Calculated properties

| compound | symmetry | system | method | remark | result | lab value |
|---|---|---|---|---|---|---|
| periclase (MgO) | - | Co$_{Mg}$ defect, 1/27 substitution | PBE0 | doubtful | computed largest energy gap near the Fermi level 4.391 eV | undoped MgO (magnesia, Fm-3m): band gap 7.8 eV |
| monoclinic Ti$_2$VO$_5$ | C2/c | - | HISS | - | computed largest energy gap near the Fermi level 0.877 eV; computed energy gap between occupied and unoccupied states 0.877 eV; largest local spin magnetic moment μ$_{spin}$ 2.223 μ_B | - |
| rhombohedral SnS$_2$ | R$\bar{3}$m | B$_{Sn}$ defect (site 1 of 2), 1/12 substitution | HSEsol | - | computed largest energy gap near the Fermi level 1.236 eV; computed energy gap between occupied and unoccupied states 1.236 eV; cell spin magnetic moment 1 μ_B; largest local spin magnetic moment μ$_{spin}$ 0.396 μ_B | SnS2 (P-3m1): band gap 2.1 eV (n-type) |
| ScAg2ZnF7 | Imm2 | Cd substituting for Zn, 1 in 4 | HSE06 | - | computed largest energy gap near the Fermi level 3.858 eV; computed energy gap between occupied and unoccupied states 3.858 eV | - |
| wolframite-type GaTaO4 | P2/c | C substituting for O (next to 2 Ga and 1 Ta), 3.12% C | HSE06 | - | computed largest energy gap near the Fermi level 3.192 eV; computed energy gap between occupied and unoccupied states 3.192 eV | undoped GaTaO4 (P2/c): band gap 4.61 eV (powder, diffuse reflectance) |
| monoclinic CuSn$_2$GaO$_4$ | C2/m | neutral Cu$_{Sn}$ defect, 32 atoms/cell | HSE06 | doubtful | computed largest energy gap near the Fermi level 1.260 eV | - |
| γ-PbGe$_4$O$_9$ | - | neutral V$_{O}$ defect (site 5 of 5), 28 atoms/cell | HSE06 | - | computed largest energy gap near the Fermi level 3.636 eV; computed energy gap between occupied and unoccupied states 3.636 eV | - |
| WMo3S6Te2 | Pm | neutral H interstitial, 24-atom cell | HSE06 | - | computed largest energy gap near the Fermi level 0.841 eV; computed energy gap between occupied and unoccupied states 0.000 eV | - |
| Cu3VS2Te2 | Cmm2 | - | HSEsol | - | computed largest energy gap near the Fermi level 1.250 eV; computed energy gap between occupied and unoccupied states 1.250 eV | - |
| rhombohedral Ba$_2$PI | R$\bar{3}$m | neutral V$_{Ba}$ defect, 28 atoms/cell | HSE12 | - | computed largest energy gap near the Fermi level 1.174 eV; computed energy gap between occupied and unoccupied states 0.735 eV; cell spin magnetic moment 2 μ_B; largest local spin magnetic moment μ$_{spin}$ 0.243 μ_B | - |
| monoclinic Mg$_2$Pb$_2$S$_3$Se | Pm | Br$_{S}$ defect (site 3 of 3), 1/12 substitution | LDA | - | computed largest energy gap near the Fermi level 0.609 eV; computed energy gap between occupied and unoccupied states 0.000 eV | - |
| CsLiMnTe2 | I-4m2 | neutral Li interstitial, 45-atom cell | r²SCAN+rVV10 | not the ground state | computed largest energy gap near the Fermi level 1.363 eV; computed energy gap between occupied and unoccupied states 0.000 eV | - |
| Sc3Al3N2O6 | C2/m | neutral N vacancy, 28-atom cell | RS-DDH | doubtful | computed largest energy gap near the Fermi level 1.315 eV | - |
| hexagonal Cs$_3$AuO | P6$_3$/mmc | N$_{O}$ defect, 1/6 substitution | r²SCAN50 | - | computed largest energy gap near the Fermi level 3.482 eV; computed energy gap between occupied and unoccupied states 3.482 eV; cell spin magnetic moment 1 μ_B; largest local spin magnetic moment μ$_{spin}$ 0.673 μ_B | - |
| orthorhombic BaY$_2$O$_4$ | Cmcm | - | HSE06 | - | computed largest energy gap near the Fermi level 4.411 eV; computed energy gap between occupied and unoccupied states 4.411 eV | - |
| kesterite Cu$_2$ZnSnS$_4$ | - | Ir$_{Sn}$ defect, 1/4 substitution | DD-RSH-CAM | doubtful: the run may have ended in a false, metastable or unconverged electronic or spin state | computed largest energy gap near the Fermi level 0.283 eV; computed energy gap between occupied and unoccupied states 0.000 eV | - |
| ScAg5O9 | P1 | close pair | HSE06 | - | computed largest energy gap near the Fermi level 1.763 eV; computed energy gap between occupied and unoccupied states 1.763 eV; E(pair) − E(isolated defects) -0.200 eV | - |
| In2Al6P5As3 | P3m1 | neutral In vacancy (next to 4 P), 64-atom cell | LDA | doubtful: the moment doesn't fit the electron count, so bands are partly filled on this k-mesh | computed largest energy gap near the Fermi level 0.788 eV; computed energy gap between occupied and unoccupied states 0.000 eV | - |
| orthorhombic Al$_4$ZrTiO$_{10}$ | Amm2 | neutral V$_{Al}$ defect (site 2 of 2), 48 atoms/cell | DSH | - | computed largest energy gap near the Fermi level 4.453 eV; computed energy gap between occupied and unoccupied states 4.453 eV; cell spin magnetic moment 3 μ_B; largest local spin magnetic moment μ$_{spin}$ 0.818 μ_B | - |
| CuF$_3$ | - | neutral V$_{F}$ defect in a sheet, 32 atoms/cell | HISS | doubtful | computed largest energy gap near the Fermi level 1.711 eV | - |
| monoclinic Tl$_2$Hg$_3$Se$_4$ | C2/c | - | r²SCAN+D3(BJ) | - | computed largest energy gap near the Fermi level 1.406 eV; computed energy gap between occupied and unoccupied states 1.406 eV | optical gap 1.57 eV (at an unstated temperature) |
| Mg2Cd3ZnSe6 | Cm | Al substituting for Cd (site 2 of 3), 1 in 9 | LAK | - | computed largest energy gap near the Fermi level 2.168 eV; computed energy gap between occupied and unoccupied states 0.000 eV | - |
| UB$_2$O$_6$ | - | two-dimensional (2D) nanosheet | HISS | - | computed largest energy gap near the Fermi level 6.273 eV; computed energy gap between occupied and unoccupied states 6.273 eV | - |
| SrB2MnO6 | R-3 | Se substituting for O, 1 in 24 | HISS | - | computed largest energy gap near the Fermi level 2.608 eV; computed energy gap between occupied and unoccupied states 2.608 eV; cell spin magnetic moment 12 μ_B; largest local spin magnetic moment μ$_{spin}$ 2.982 μ_B | - |
| TiO2-II | Pbcn | Cu substituting for Ti, 25% Cu | LDA | - | computed largest energy gap near the Fermi level 1.865 eV; computed energy gap between occupied and unoccupied states 0.000 eV | TiO2 (Pbcn): band gap 3.18 eV (powder, nanostructure, valence-loss EELS and UV-VIS diffuse reflectance) |
| rhombohedral MnIn$_2$HfO$_6$ | R3 | neutral V$_{In}$ defect (site 2 of 2), 40 atoms/cell | HSE06 | doubtful | computed largest energy gap near the Fermi level 1.947 eV | - |
| delafossite CuGaO2 | R-3m | Al substituting for Ga, 14.3% Al | HSE06 | - | computed largest energy gap near the Fermi level 2.593 eV; computed energy gap between occupied and unoccupied states 2.593 eV | undoped CuGaO2 (R-3m): band gap 2.55 eV (powder, optical absorption) |
| monoclinic InTe | C2/m | neutral V$_{In}$ defect (site 1 of 3), 36 atoms/cell | LDA | - | computed largest energy gap near the Fermi level 0.462 eV; computed energy gap between occupied and unoccupied states 0.000 eV | undoped InTe (tetragonal TlSe-type, I4/mcm): band gap 0.4 eV (77 K, scanning tunnelling spectroscopy) |
| tetradymite-type Bi2Te2Se | R-3m | - | evGW@r²SCAN | - | computed largest energy gap near the Fermi level 0.618 eV; computed energy gap between occupied and unoccupied states 0.618 eV | band gap 0.3 eV (kawazulite, rhombohedral tetradymite-type, single crystal, 295 K, infrared reflectance with Kramers-Kronig analysis) |
| tetragonal Cd$_2$SPo | I$\bar{4}$2d | Se$_{Po}$ defect, 1/8 substitution | r²SCAN | - | computed largest energy gap near the Fermi level 0.486 eV; computed energy gap between occupied and unoccupied states 0.486 eV | - |
| Bi2WO6 | P42/mnm | N substituting for O (2-fold site), 1 in 24 | HSE06 | doubtful: the cell may not be fully relaxed | computed largest energy gap near the Fermi level 2.403 eV | - |
| orthorhombic CaY$_2$O$_4$ | Cmcm | Hf$_{Y}$ defect, 1/8 substitution | PBEsol | - | computed largest energy gap near the Fermi level 2.889 eV; computed energy gap between occupied and unoccupied states 0.000 eV | - |